DFT results

compound, symmetry, case, method, remark, result, expt.
Ca2In, Pnma, "(010) surface, 8.0 Å film", rev-vdW-DF2, -, "near-Fermi-level density of states (DOS, window half-width ≈ 0.2 eV) 0.982 states/eV per atom", -
TiMo3S2Te6, Pm, "V substituting for Mo (next to 2 S and 4 Te), 1 in 6", SOGGA11, doubtful: it includes the strain energy of another functional's geometry, ΔE_sub -0.26 eV, -
Y2Pd2In, -, "thin film exposing the (100) face, about 8 Å thick, with copper in place of the outermost palladium", r2SCAN, -, "near-Fermi-level density of states (DOS, window half-width ≈ 0.2 eV) 0.633 states/eV per atom", -
Cu3P2O8, "R3, No. 146", -, HSE06, not the ground state, calculated energy of the lowest unoccupied state relative to the highest occupied state 3.372 eV; maximum site-projected spin moment 0.778 Bohr magnetons, Cu3P2O8 (P-1): ordered moment = 0.68 μB (for Cu)
TaRuFeAl, "F-43m, No. 216", "Mn_{Fe} center, 1 of 8 replaced", HSE06, doubtful, calculated largest energy gap near the Fermi level 1.018 eV; M_tot per cell 0.250 Bohr magnetons; maximum site-projected spin moment 0.023 Bohr magnetons, -
Pt6Ag5, "C2/m, No. 12", "(100) slab, slab thickness = 22.1 Å", PET-OMAD-S (machine-learned potential), -, specific surface energy 1.77 J m⁻², -
GeSi7, "Pmm2, No. 25", "As_{Si} center (site 2 of 5), 1 of 28 replaced", r2SCAN, -, calculated largest energy gap near the Fermi level 0.406 eV; calculated energy of the lowest unoccupied state relative to the highest occupied state 0.000 eV, -
Mg2ZrO4, "C2/m, No. 12", "(010) slab, slab thickness = 6.6 Å", r2SCAN+rVV10, -, specific surface energy 1.47 J m⁻², -